Formula & Symmetry & measured & Method & Bulk modulus B [GPa] \\
\hline
AgLaOSe & P4/nmm, no. 129 & - & MACE-MPA-0 (machine-learned potential) & 68 \\
Mo$_4$W$_3$Ta & Immm, no. 71 & - & EAM (force field) & 276 \\
SnTiPb$_2$O$_6$ & P4/mmm, no. 123 & - & GAM & 148 \\
ordered Cd$_{0.6}$Hg$_{0.4}$Te & Imm2, no. 44 & - & Stillinger-Weber (force field) & 42 \\
Ga$_3$GdO$_6$ & C2/m, no. 12 & - & SevenNet-0 (machine-learned potential) & 120 \\
ZnSiP$_2$ & C2, no. 5 & ZnSiP2 (I-42d): bulk modulus 97.5 GPa (powder) & r2SCAN & 95 \\
Pt9Ag2Au4 & P-1 & - & PET-OMAD-S (machine-learned potential) & 215 \\
Ca3Ag6Sn5Si & Fmm2 & - & PET-MAD-S 1.6 (machine-learned potential) & 59 \\